Compound & Symmetry & System & Method & Remark & Result & expt. \\
\hline
beta-tin monosulfide & #63 & +1.6% strain along the [010] axis, no transverse cell relaxation & HSEsol & - & theoretical band gap 0.51 eV & unstrained SnS (orthorhombic (GeS-type, Pnma)): band gap = 1.16 eV (single crystal, 20 K, x-polarised optical absorption) \\
C12H16ZnN2S8 & C2/m & - & DFT (LDA) & - & theoretical smallest direct gap 1.073 eV & - \\
Sr$_{2}$AsF & #166 & - & SevenNet-l3i5 (machine-learned potential) & doubtful: the cell is unstable against strain in DFT & elastic constant C11 48.17 GPa; elastic constant C12 39.90 GPa; elastic constant C13 30.21 GPa; elastic constant C33 47.32 GPa; elastic constant C44 13.71 GPa & - \\
Ba$_{2}$AgSbO$_{6}$ & #87 & uniaxial [001] strain of -1.2% & SevenNet-0+D3(BJ) (machine-learned potential) & - & energy relative to the unstrained cell 0.530 meV/atom; uniaxial stress, positive in tension -0.937 GPa & - \\
ordered BaAl$_{0.5}$Ga$_{0.5}$SnH & #156 & uniaxial [0001] strain of +2.25% & DFT (r2SCAN) & - & lattice constant a 4.564 Å; lattice constant c 21.94 Å; density 5.125 g/cm³; mean distance to the nearest neighbour 2.216 Å; shortest distance from Sn to its first shell of neighbours 2.703 Å; longest distance from Sn to its first shell of neighbours 2.722 Å & - \\
ZrNbF$_{6}$ & #225 & - & SevenNet-0 (machine-learned potential) & without LO-TO splitting & top optical phonon 486 cm-1 & - \\
ordered BaSi$_{0.25}$Ge$_{0.75}$ & #8 & - & SevenNet-l3i5 (machine-learned potential) & - & lowest optical phonon at the zone centre (negative if imaginary) 48.35 cm⁻¹ & - \\
barium magnesium fluoride (BaMgF$_{4}$) & #63 & uniaxial [010] strain of +1% & MACE-MPA-0 (machine-learned potential) & - & volume 15.4 Å³/atom & unstrained BaMgF4 (Cmc21): volume = 14.43 Å³/atom (10 K, diffraction) \\